| formula | space group | case | method | remark | result | measured |
|---|---|---|---|---|---|---|
| dizinc titanate | #95 | - | SCAN+rVV10 | doubtful: it includes the strain energy of another functional's geometry | heat of formation -2.4 eV/atom | formation enthalpy = -1649.8 kJ/mol (tetragonal, 298 K) |
| LaIrRhAs2 | P4/nmm | - | PBEsol | - | minimum optical phonon frequency ω_min at the Γ point (imaginary modes negative) 70.23 1/cm | - |
| AuGaS2 | R-3m | Br substituting for S, 25% Br | LDA | - | theoretical E_gap (HOMO-LUMO) 0.000 eV | - |
| Sr2Ca6SiGe3 | Pm | - | HSE06 | - | theoretical electronic band gap 0.8 eV | - |
| Pt3W | #194 | substitutional Ta on the W site, substituted fraction x = 1/6 | r2SCAN+SOC | - | density of states N(E) averaged over approximately E_F ± 0.4 eV 0.529 states/eV per atom | - |
| Ca2CuF8 | C2/m | (100) surface, 13.3 Å film | PBEsol | - | IP 7.1 eV | - |
| PbAt2 | #166 | 2D form, layer number N = 1 | r2SCAN+rVV10 | - | average nearest-neighbor distance 3.313 Å; vertical distance between the top and bottom atoms 3.948 Å; lattice constant a 4.608 Å | - |
| SrZn2In | R3m | - | HSE12s | - | density of states N(E) averaged over approximately E_F ± 0.4 eV 0.406 states/eV per atom | - |
| Zn3CdSe3Te | #156 | (11-20) facet, t_film = 10.3 Å | HISS | - | E_vac − E_CBM 3.5 eV | - |
| Al6Cu2AgNi | #8 | - | HSE06 | - | theoretical electronic band gap 0.0 eV | - |
| NiAs-type magnesium telluride | - | - | HSE06 | - | volume per atom 26 Å³/atom | MgTe (P63mc): volume = 33.00 Å³/atom (diffraction) |
| zinc metatitanate | #36 | (0 1 0) facet, t_film = 13.7 Å | HSE06 | - | surface energy 0.5 J/m^2 | - |
| Zn4Pd5Pt4 | - | slab model of the (110) surface, slab thickness of about 14 Å, indexed in the ordered cell, Pt atoms nearest the surface replaced with Ir | HISS | doubtful | WF 4.7 eV | - |
| Al5NiCo4 | #123 | (1 1 0) facet, t_film = 8.0 Å | PBEsol | - | WF 4.9 eV | - |
| TaNO | I41md | neutral Ta vacancy, 30-atom cell | r2SCAN | doubtful | maximum local spin moment 1.486 μB | - |
| Hg2SiS4 | #121 | (1 0 0) facet, t_film = 8.7 Å | LDA | - | IP 6.4 eV | - |